Calculations on Nb₂CN in Pmm2 ((100) biaxial strain, ε = +1%) with GGA-PBE yield a theoretical band gap E_g of 0.00 eV.
With DFT-LDA, we obtain for Ni₆FeMn in P4/mmm ((001)-plane biaxial strain: +1.6%, cell clamped out of plane) a density of states within about 0.4 eV of the Fermi energy of 1.044 states/eV per atom, a spin polarization near the Fermi level of -11.89 %, a maximum site-projected spin moment of 2.920 μ_B, an E_strain of 8.193 meV per atom and an average in-plane stress (tensile positive) of 7.612 GPa.
Calculations on In₃Co₂₀B₆ in Fm3̄m with GGA-PBE yield a lattice parameter along the a axis of 10.66 Å.
With PBE+U, we obtain for rutile cobalt difluoride a theoretical minimum direct band gap of 3.915 eV.
With GFN1-xTB (tight binding), we obtain for Al₅Ga₂As₅Sb₂ in R3m (remark: without LO-TO splitting) a highest-frequency Γ mode without LO–TO splitting of 357 cm⁻¹.
Calculations on Te2MoO9 in P4/mmm with CHGNet 0.3.0 (machine-learned potential) yield a bulk modulus B of 169 GPa.
With GGA-PBEsol, we obtain for titanium orthosilicate in P2 a lowest optical phonon frequency at Γ (imaginary shown as negative) of 33.63 cm⁻¹.
With TPSS, we obtain for collapsed tetragonal Ca122 in I4/mmm ((110) biaxial strain, ε = -1.6%) an average volume per atom of 15.8 Å³ per atom.
Calculations on Ruddlesden-Popper HfSr₂O₄ in I4/mmm with PET-OMat-S (machine-learned potential) yield an average volume per atom of 15.5 Å³ per atom.
With PET-OMat-S (machine-learned potential), we obtain for Al₈As₇Bi in Pmm2 a formation energy from the elements of -0.38 eV atom⁻¹.
With DFT-LDA, we obtain for Sn2GeGa5 in P3m1 a density of states within about 0.2 eV of the Fermi energy of 0.442 states/eV per atom.
With HSE06@PBE, we obtain for Al2PAs in P-4m2 (+1.2% biaxial strain in the (001) plane) a theoretical band gap E_g of 1.96 eV.
With PBE+D3(BJ), we obtain for WSeS in Cm (-2% biaxial strain in the (001) plane) a longest center-to-vertex distance in the S coordination polyhedron of 2.396 Å and a (001) out-of-plane strain of 1.087 %.
With GGA-PBE, we obtain for PbSi₂N₄ in I4̄2d an average volume per atom of 12.1 Å³ per atom.
Calculations on YSc2GaN4 in I4/mmm with GGA-PBEsol yield a lowest optical phonon frequency at Γ (imaginary shown as negative) of -150.4 cm⁻¹.
With GW (G0W0 from PBE), we obtain for LiAlHf2O6 in Pmm2 a theoretical minimum direct band gap of 4.129 eV.
Calculations on SnCdS₂ in P4mm with optB88-vdW (remark: doubtful) yield a density of states within about 0.2 eV of the Fermi energy of 0.111 states/eV per atom.
Calculations on NbV₂TiO₈ in Cmmm (uniaxial strain ε = -1.5% along [100]) with CHGNet 0.3.0 (machine-learned potential) yield an average volume per atom of 10.9 Å³ per atom.
Calculations on TaW2 in Fmmm (+1.5% biaxial strain in the (001) plane) with GGA-PBE yield an average volume per atom of 17.0 Å³ per atom.
With HSE06+D4, we obtain for AuSrAs in P6₃/mmc ((101̄0) biaxial strain, ε = -1.5%) a theoretical band gap E_g of 0.00 eV.
With GGA-PBE, we obtain for Hf₂LaNaO₆ in I4̄2m ((110) biaxial strain, ε = +2%) a hole effective mass (harmonic mean over directions) of 1.322 mₑ, an E_strain of 11.11 meV per atom and an average in-plane stress (tensile positive) of 6.548 GPa.
With GGA-PBE, we obtain for L11 CuNi (at 4.5 gigapascals) a lowest optical phonon frequency at Γ (imaginary shown as negative) of 126.5 cm⁻¹.
Calculations on Co3Ni5B4 in Amm2 with GGA-PBE yield a lattice parameter along the a axis of 4.235 Å, a b lattice parameter of 7.029 Å, a unit-cell parameter c of 7.038 Å, a mass per unit volume of 8.139 g/cm^3, an avg. NN distance r_NN of 2.078 Å and a minimum first-shell distance around B of 1.970 Å.
Calculations on PbSiGe₂ in P4̄m2 ((001) biaxial strain, ε = -0.5%) with r²SCAN yield a (001) out-of-plane strain of 0.410 %.
With DFT-LDA, we obtain for NbRuP₂ in P3m1 (at 6 gigapascals) a density of states within about 0.2 eV of the Fermi energy of 0.862 states/eV per atom and an average v_F of 3.446 10⁵ m/s.
With GGA-PBE, we obtain for Ti₂SiGe in Pmmm ((001)-plane biaxial strain: -1.5%, cell clamped out of plane) a density of states within about 0.2 eV of the Fermi energy of 0.577 states/eV per atom.
With MACE-MPA-0 (machine-learned potential), we obtain for Pt₃Ir₃Hf₂B₂ in P4mm an average volume per atom of 15.4 Å³ per atom.
Calculations on spinel cadmium aluminate (uniaxial strain ε = -0.8% along [001]) with HSE06@PBE yield a theoretical minimum direct band gap of 4.408 eV.
Calculations on Tl₃AsS₃ in R3m (at 1 gigapascals) with PET-OMAD-S (machine-learned potential) yield an average volume per atom of 24.6 Å³ per atom. As measured, Tl3AsS3 (R3m) at ambient pressure has a volume of 26.41 Å³/atom (diffraction).
Calculations on HfSiC₂ in P6₃mc with GGA-PBE yield a hole effective mass (harmonic mean over directions) of 1.329 mₑ.
With GGA-PBEsol, we obtain for CdYRbN₂ in P222 ((100) biaxial strain, ε = -2.4%) a longest center-to-vertex distance in the Cd coordination polyhedron of 2.358 Å and a (100) out-of-plane strain of 0.375 %.
With revPBE, we obtain for a sheet of NiSBr (+1.5% uniaxial strain along a shortest lattice vector) a density of states within about 0.2 eV of the Fermi energy of 0.700 states/eV per atom, an E_strain of 1.576 meV per atom and a uniaxial membrane stress (negative in compression) of 1.099 N/m.